First-principles data

According to r²SCAN, Ge substituting for Al in Ti2Rh2CoCuAl2 [P-4m2] (1 in 8) has a ΔE_sub of 0.8 eV.
At the rev-vdW-DF2 level, the (100) surface of Mg3La2Pd2 [C2/m] (4.8 Å film) shows a calculated bandgap of 0.0 eV.
At the HISS level, FrPbSb(110) [C2/m] (8.6 Å thin film) shows a calculated Eg^dir of 0.904 eV.
At the HSE level, MgCd2Te3(010) [Cc] (13.7 Å thin film) shows an E_surf of 0.3 J/m².
According to r²SCAN, Vac_{Hf} (q = 0) in HfTiZnGa [I-4m2] (32 atoms per supercell) has an average outward relaxation of the first-neighbor shell around the defect of -0.085 Å and a largest host-atom relaxation distance of 0.095 Å.
At the HSE level, Pd3Au3InSb [Pm] shows a calculated bandgap of 0.0 eV.
At the GGA-PBEsol level, Mn_{Hf} (q = 0) (20-fold site) in Hf3Cr2Mn7 [C2/m] (36 atoms per supercell) (remark: doubtful) shows an average outward relaxation of the first-neighbor shell around the defect of -0.031 Å and a largest host-atom relaxation distance of 0.093 Å.
According to TM, Sn_{Ga} in NaGaGeO4 [I-4] (1 out of 5) (remark: doubtful: it includes the strain energy of another functional's geometry) has a ΔE_sub of 2.3 eV.
At the HSE level, the (100) surface of BaCuGe3 [I4mm] (6.8 Å film) (remark: doubtful) shows a near-Fermi-level density of states (DOS, window half-width ≈ 0.2 eV) of 0.372 states/eV per atom.
At the GGA-PBEsol level, a (100) film of LaNiCuSi2 (about 8 Å thick (on the ordered crystal's own axes)) shows an a of 4.084 Å, a b lattice parameter of 9.647 Å, a nearest-neighbor distance averaged over all atoms of 2.477 Å and a thickness t measured between outermost atomic centres of 6.147 Å.
At the HSE level, orthorhombic MnNiGe(010) (3.6 Å thin film) shows a total magnetic moment per atom of 1.3 μB per atom.
According to LDA, Hf substituting for Ti in TiNi2Si6 [P-3m1] (1 in 4) has a near-Fermi-level density of states (DOS, window half-width ≈ 0.4 eV) of 0.395 states/eV per atom.
At the r²SCAN level, Cd_{Al} in CaMgAl4 [F-43m] (with 3.12% cadmium) (remark: doubtful: the k-mesh, or the interpolation on it, may be too coarse) shows an average bond length at the dopant site (6 nearest neighbors) of 2.866 Å and a relative change in mean atomic volume of 0.516 %.
At the LDA level, I_{S} in HfZrCS [P63mc] (1 out of 8) (remark: doubtful) shows a near-Fermi-level density of states (DOS, window half-width ≈ 0.4 eV) of 0.264 states/eV per atom.
At the GGA-PBEsol level, the (110) surface of RhCo [I41/amd] (6.4 Å film) shows an E_surf of 2.8 J/m².
When bulk LiAlSe2 (Pna21) is measured, the band gap is 3.6 eV (powder, optical band gap). According to HSE, LiAlSe2(110) [I-42d] (6.2 Å thin film) has a calculated bandgap of 3.3 eV.
According to GGA-PBEsol, RhCo3Pt2(10-10) [P-3m1] (9.2 Å thin film) has a near-Fermi-level density of states (DOS, window half-width ≈ 0.2 eV) of 1.194 states/eV per atom, a spin polarization P close to the Fermi level of -54.30 % and a largest atomic spin magnetic moment of 2.040 Bohr magnetons.
At the r²SCAN level, Sc_{Sn} in CdGa2SnAs4 [I-42m] (1 out of 5) shows an a of 5.838 Å, a unit cell dimension c of 11.90 Å, an average bond length at the dopant site (4 nearest neighbors) of 2.608 Å and a relative change in mean atomic volume of -0.185 %.
At the SevenNet-l3i5 (machine-learned potential) level, the (100) surface of Ni2GaGe2 [Pmmn] (4.0 Å film) shows an E_surf of 0.5 J/m².
At the HSE level, BaRh2In(11-20) [R-3m] (4.6 Å thin film) (remark: doubtful: it includes the strain energy of another functional's geometry) shows an E_surf of 1.0 J/m².
At the BEEF-vdW level, C_{i} (q = 0) in CuMn2Ge2 [Pmma] (30-atom cell, chemical potentials of the pure elements) (remark: doubtful: it includes the strain energy of another functional's geometry) shows a defect formation enthalpy ΔHf of 2.1 eV.
At the r²SCAN level, Zr2FePd(110) [P4/mmm] (6.8 Å thin film) shows an E_surf of 1.7 J/m².
At the r²SCAN level, a neutral Al-on-Sb antisite (next to 4 Al) in GaAl7As4Sb4 [R3] (32-atom cell) shows an average outward relaxation of the first-neighbor shell around the defect of -0.143 Å and a largest host-atom relaxation distance of 0.352 Å.
At the PET-OMAD-S (machine-learned potential) level, CuAgAu2In2Al2Te8 [C2] shows an enthalpy of formation of -0.2 eV atom⁻¹.
At the r²SCAN+SOC level, a Bi-for-Al substitution (next to 6 Al and 8 Ru) in Ru₂Al₃ [No. 139] (1 of 15 replaced) shows a ΔE_sub of 3.2 eV.
According to MS-PBEl, Al_{Cu} (q = 0) in Cu2Al5 [R-3m] (49-atom host supercell, Al-rich regime) (remark: doubtful: it includes the strain energy of another functional's geometry) has a defect formation enthalpy ΔHf of 0.1 eV.
At the GW (G0W0 from PBEsol) level, In2GaP2Sb(010) [Cm] (8.4 Å thin film) shows a calculated bandgap of 1.8 eV.
At the vdW-DF3-opt2 level, Nb9Mo7 [Pm-3m] shows a near-Fermi-level density of states (DOS, window half-width ≈ 0.4 eV) of 0.770 states/eV per atom.
According to GGA-PBEsol, CsK4H5(110) [C2/m] (11.5 Å thin film) has a valence band maximum below the vacuum level of 3.3 eV.
According to r²SCAN, Vac_{S} (q = 0) in AgAsS [Pnma] (48-atom cell, chemical potentials of the pure elements) has a defect formation enthalpy ΔHf of 1.0 eV.
At the r²SCAN+D3(BJ) level, Vac_{Bi} (q = 0) in Sc4BiAs2 [P21/m] (28-atom cell, chemical potentials of the pure elements) shows a defect formation enthalpy ΔHf of 3.6 eV.
At the GGA-PBEsol level, Ru2Co(11-20) [P-6m2] (6.6 Å thin film) shows a total magnetic moment per atom of 0.5 μB per atom.